LuTl₂InCl₆ (space group R3, rhombohedral) by mBEEF → calculated Eg 3.98 eV
trigonal BaSi2 (space group P-3m1), -2.25% biaxial strain in the (11-20) plane by PBEsol+SOC → calculated Eg 0.00 eV [observed: unstrained BaSi2 (Pnma): band gap = 1.24 eV (diffuse reflectance)]
Co2Ni4AlGe5 (space group I4/mmm) by PBEsol → calculated Eg 0.00 eV
PdSn₂ (space group Pnnm, orthorhombic) by WC → calculated Eg 0.00 eV [observed: PdSn2 (I41/acd): band gap = 0 eV (a metal, no gap)]
Ca2ScWO6 (space group C2/m) by HSE06 → calculated Eg 0.00 eV
AlB2-type MgB₂, +3% uniaxial strain along [11-20] by HSE06 → calculated Eg 0.00 eV [observed: unstrained MgB2 (P6/mmm): band gap = 0 eV (a metal, no gap)]
ZnY₂ (space group P4/mmm, tetragonal) by HSE06 → calculated Eg 0.00 eV
Cd₃HgZn₂Te₆ (space group Cm, monoclinic), +3% biaxial strain in the (100) plane by HISS → calculated Eg 1.51 eV
MgMoSe₄ (space group C2/c, monoclinic), -3% biaxial strain in the (010) plane by r2SCAN+rVV10 → calculated Eg 0.00 eV
Au₂InAlSe₄ (space group I4̄, tetragonal) by HSE06 → calculated Eg 0.49 eV
TaWMo₃ (space group I4mm, tetragonal) by HSE06 → calculated Eg 0.00 eV
MgYNO (space group Pmc2₁, orthorhombic) by PBEsol → calculated Eg 1.36 eV
Ni2PtAg3Bi6 (space group R-3), +0.5% biaxial strain in the (0001) plane by PBEsol → calculated Eg 0.00 eV
TaNi3 (space group Pm-3n) by r2SCAN+rVV10 → calculated Eg 0.00 eV
Ti₄Se₅ (space group I4/m, tetragonal) by HSE06 → calculated Eg 0.00 eV
NaH2N (space group P-421m), -0.5% biaxial strain in the (001) plane by DD-RSH-CAM → calculated Eg 6.13 eV